SevenNet-0 (machine-learned potential) predicts that tetragonal HfGeO4 [I4_1/a] (uniaxially strained by +2.25% along [110], zero transverse strain) (remark: without LO-TO splitting) has a highest phonon wavenumber at q = 0 (without LO–TO splitting) of 706 cm⁻¹.

PET-OMat-S (machine-learned potential) predicts that orthorhombic ZrTa3Si4 [Pmmm] has an isotropic shear modulus μ (Hill approximation) of 67.52 GPa, a Hill-averaged Young's modulus of 176.8 GPa, a Poisson's ratio (Voigt–Reuss–Hill average) of 0.309, a longitudinal wave speed cL in a polycrystal of 5.093 km/s, a S-wave velocity of the polycrystalline material of 2.675 km/s and an elastic-constant Debye temperature TD of 350.4 K.

DFT-PBE gives Sr2HfSnO6 [P4/mmm] (at 6 GPa) an electron band mass of 0.31 m0.

Experimentally, unstrained FeSb2 (Pnnm) has a volume of 20.32 Å³/atom (diffraction). DFT-PBEsol predicts that orthorhombic FeSb2 [Pnnm] (-0.75% equibiaxial strain in (010)) has an atomic volume of 19 A^3/atom.

PET-OMat-S (machine-learned potential) predicts that a 2D sheet of SnBi2Te4 has a mean 2D Young's modulus of 58.53 N/m.

PBE+D3(BJ) predicts that monoclinic ordered W0.75Mo0.25SSe [Cm] has an atomic volume of 19 A^3/atom.

TPSS predicts that hcp Pt [P63/mmc] (remark: doubtful: it includes the strain energy of another functional's geometry) has a structural energy difference ΔE relative to the fcc phase of 60.70 meV per atom.

PBE+U predicts that HgCoF5 [P21/c] has a lattice parameter a of 5.520 Å, a unit-cell parameter b of 10.27 Å, a c of 7.713 Å and a conventional unit cell angle β of 109.1 degrees.